Calculated properties

[rev-vdW-DF2] boron nitride [P6̄m2], two-dimensional crystal, 4L (remark: doubtful): EA = 1.74 eV [lab value: BN (cubic, F-43m): electron affinity -0.3 eV]
[DFT (LDA)] AlGaPSb(112̄0) slab [R3m], film 6.2 angstroms in thickness: EA = 5.15 eV
[DFT-PBE] titanium dioxide(001) slab [Pnma], film 13.6 angstroms in thickness: EA = 4.11 eV [lab value: TiO2 (rutile, P42/mnm): electron affinity 4 eV (single crystal, vacuum-reduced n-type, derived using Au work function 4.9 eV, Au Schottky barrier height)]
[DFT (LDA)] SnMgSTe(112̄0) slab [R3m], film 10.1 angstroms in thickness: EA = 4.14 eV
[PBE+D3] α-quartz germanium dioxide(0001) slab [P3₂21], film 5.7 angstroms in thickness: EA = 6.25 eV
[BLYP] 4H-SiC [P63mc], (10-10) surface, 5.3 Å film, hydrogen-capped: EA = 1.54 eV
[revPBE+D3(BJ)] indium monoselenide [R3m], two-dimensional crystal, 3L: EA = 4.51 eV [lab value: InSe (layered, R3m): electron affinity 4.45 eV (few layers)]
[PW91] Zn6SeTe5 [C2], (100) surface, 12.7 Å film: EA = 3.54 eV